{"compound": "β-cristobalite SiO2", "space_group": "I-42d", "experiment": "a = 5.07, c = 7.17 Å (β-cristobalite)", "method": "PBE", "a [angstrom]": 5.031, "unit-cell parameter c [angstrom]": 7.376}
{"compound": "CoPtSi2", "space_group": "Pmc21", "method": "PET-OMat-S (machine-learned potential)", "atomic volume [Å3/atom]": 13.5}
{"compound": "Na2Zn2S3", "space_group": "P21/c", "experiment": "Na2Zn2S3 (C2/c): band gap = 3.6 eV (powder, diffuse reflectance)", "method": "HSE06@PBE", "computed minimum vertical band gap [eV]": 3.215}
{"compound": "Ti2Co2NiSi4", "space_group": "P3m1", "method": "PBEsol", "N(E) within ~0.2 eV of EF [states/eV per atom]": 0.523, "shear modulus (VRH average) [GPa]": 67.42, "modulus of elasticity (Hill average) [GPa]": 178.3, "C11 [GPa]": 244.2, "C12 [GPa]": 147.8, "C13 [GPa]": 117.1}
{"compound": "In2AlNAs2", "space_group": "Imm2", "system": "(100) face, 3.8 Å slab", "method": "r2SCAN", "remark": "doubtful: it includes the strain energy of another functional's geometry", "surface energy per unit area [J/m^2]": 0.46}
{"compound": "LuTaO4", "space_group": "P2/c", "system": "(001) surface, 5.2 Å film", "method": "PBEsol", "remark": "doubtful: it includes the strain energy of another functional's geometry", "surface energy per unit area [J/m^2]": 1.34}
{"compound": "ordered AlAs0.375P0.125Sb0.5", "space_group": "R3m", "method": "PBEsol", "orientationally averaged effective hole mass (harmonic average) [m_0]": 0.199, "mixing enthalpy with respect to R3m Al2AsSb and R3m Al2PSb [meV per atom]": 0.991}
{"compound": "In2GaB3N6", "space_group": "P-6", "method": "LDA", "average electron effective mass [m_0]": 0.70}
{"compound": "MoGeSi", "space_group": "Cmcm", "system": "(001) surface, 9.3 Å film", "method": "r2SCAN", "work function Φ [eV]": 4.26}
{"compound": "ordered AlP0.5As0.5", "space_group": "P3m1", "system": "(11-20) face, 5.9 Å slab", "method": "LDA", "remark": "doubtful: it includes the strain energy of another functional's geometry", "surface energy per unit area [J/m^2]": 0.96}
{"compound": "Zr4Al2CN", "space_group": "P-3m1", "system": "neutral C-on-N antisite, 32-atom cell", "method": "PBEsol", "mean radial displacement of the defect's first coordination shell (positive outward) [angstrom]": 0.012, "maximum host-atom displacement [angstrom]": 0.024}
{"compound": "InSn", "space_group": "C2/m", "method": "PBEsol", "a [angstrom]": 5.733, "unit cell dimension b [angstrom]": 3.299, "unit-cell parameter c [angstrom]": 5.873, "ρ [g cm⁻³]": 7.427, "mean NN distance [angstrom]": 3.299, "β (conventional cell) [deg]": 109.9}